Computed values

| Formula | Symmetry | System | Method | Remark | Result | experiment |
|---|---|---|---|---|---|---|
| K2TaNbO6 | Pm, no. 6 | biaxially strained by -0.75% in the (001) plane | r²SCAN | - | mean atomic volume 12.8 Å3/atom | - |
| BiO2 | P42/mnm, no. 136 | starting from the rutile prototype | r²SCAN | - | theoretical VBM–CBM gap 0.00 eV | BiO2 (C2/c): optical gap = 2.0 eV (at an unstated temperature) |
| rock-salt PbTe | - | - | rVV10 | - | modulus of rigidity (Hill average) 24.10 GPa; isotropic Young's modulus in the Voigt–Reuss–Hill (VRH) scheme 60.32 GPa; ν_VRH 0.251 | shear modulus = 23.1 GPa, Young's modulus = 56 GPa (cubic, 293 K, polycrystal average from single-crystal data), Poisson's ratio = 0.28 (300 K, ultrasonic pulse-echo) |
| rutile MnF2 | P42/mnm, no. 136 | - | PBEsol | - | crystallographic density Dx 3.890 g/cm^3; mean nearest-neighbour distance 2.112 Å; lattice constant a 4.891 Å; c lattice constant 3.317 Å; average distance from the Mn site to its 6 nearest neighbors 2.128 Å | density = 3.98 g/cm³ (given as specific gravity), a = 4.874, c = 3.31 Å (rutile, 295 K, neutron diffraction) |
| Ni2Cu9In9 | P2/m, no. 10 | - | PBE | - | magnetization M 0.00 μB per atom | - |
| GeSi3O8 | Cmmm | - | PET-OMat-S (machine-learned potential) | - | frequency of the lowest Γ-point optical mode (negative values denote imaginary frequencies) 184.6 cm^-1 | - |
| GeSiO4 | Ima2, no. 46 | at a pressure of 3 GPa | PBE+D3(BJ) | - | theoretical minimum vertical band gap 4.013 eV | - |
| Mg3Sb2 | Pn-3m | - | PW91 | - | mean atomic volume 30.1 Å3/atom | Mg3Sb2 (P-3m1): volume = 26.18 Å³/atom (diffraction) |
| 19H-SiC | - | biaxially strained by +0.5% in the (10-10) plane | r²SCAN | - | c lattice constant 48.08 Å; crystallographic density Dx 3.197 g/cm^3; mean nearest-neighbour distance 1.886 Å; min. C–1NN distance 1.885 Å; distance from C to its farthest first-shell neighbor 1.902 Å; strain perpendicular to the (10-10) plane -0.147 % | unstrained SiC (mixed 4H and 6H, P63mc): density = 3.21 g/cm³ (ceramic, sintered with 1.5 wt% C added, about 0.6 wt% O in powder); unstrained SiC (α, 19-layer, P3m1): a = 3.073, c = 47.75 Å |
| Co5B2P | I4/mcm, no. 140 | - | PBE | - | maximum local spin moment 0.600 μB | - |
| TaV5N6 | P-6m2, no. 187 | - | PET-OMat-S (machine-learned potential) | - | mean atomic volume 9.0 Å3/atom | - |
| Ge2PBr | - | sheet, in-plane strain: +1%, biaxial | PBEsol | - | VBM depth below vacuum 5.47 eV | - |
| MoVTe4 | P-6m2, no. 187 | - | r²SCAN | doubtful: so small a gap may close between the k-points | theoretical VBM–CBM gap 0.07 eV | - |
| WSbBi | Pmn21, no. 31 | - | PW91 | - | formation energy from the elements 0.56 eV/atom | - |
| ThCr2Si2-type SrPd2Sb2 | I4/mmm, no. 139 | biaxially strained by +1.5% in the (001) plane | PBEsol | - | lattice constant a 4.683 Å; c lattice constant 10.72 Å; crystallographic density Dx 7.687 g/cm^3; mean nearest-neighbour distance 2.832 Å; min. Sr–1NN distance 3.558 Å; distance from Sr to its farthest first-shell neighbor 3.922 Å | unstrained SrPd2Sb2 (high-temperature form, ThCr2Si2 type, I4/mmm): a = 4.588, c = 10.737 Å |
| CoFePt2Ni4 | Pmmm, no. 47 | biaxially strained by +1.6% in the (001) plane | LDA | - | theoretical VBM–CBM gap 0.00 eV | - |
| Nb2AlC MAX phase | P63/mmc, no. 194 | at a pressure of 3 GPa | r²SCAN | - | mean atomic volume 14.3 Å3/atom | - |
| Ba3ZrTi2O9 | Pmm2, no. 25 | at a pressure of 5 GPa | HSEsol | - | theoretical minimum vertical band gap 3.901 eV | - |
| Pb3Si5 | Pmm2, no. 25 | (001) plane strained biaxially by +2%, remaining dimensions unchanged | PBEsol | - | DOS within ~0.2 eV of EF 0.270 states/eV per atom; elastic strain energy 7.376 meV per atom; mean in-plane stress σ∥ (positive = tensile) 2.142 GPa | - |
| Sn2Sc2Se5 | Cm, no. 8 | - | r²SCAN | - | hole conductivity effective mass (directional harmonic mean) 0.541 m0 | - |
| Sn2ZrPtS4Se4 | - | sheet, uniaxial strain of +1.5% in the sheet plane, transverse to the shortest primitive vector | PET-MAD-S 1.6 (machine-learned potential) | - | elastic strain energy 1.802 meV per atom; σ2D (uniaxial, tensile positive) 0.956 N/m | - |
| KVF5 | Pmc21, no. 26 | - | r²SCAN | - | magnetization M 0.00 μB per atom | - |
| CuVOTe | P4/nmm | - | PBEsol | - | magnetization M 0.53 μB per atom | - |
| SnPbSi14 | P-42m, no. 111 | - | optB86b-vdW | doubtful: it includes the strain energy of another functional's geometry | formation energy from the elements 0.15 eV/atom | - |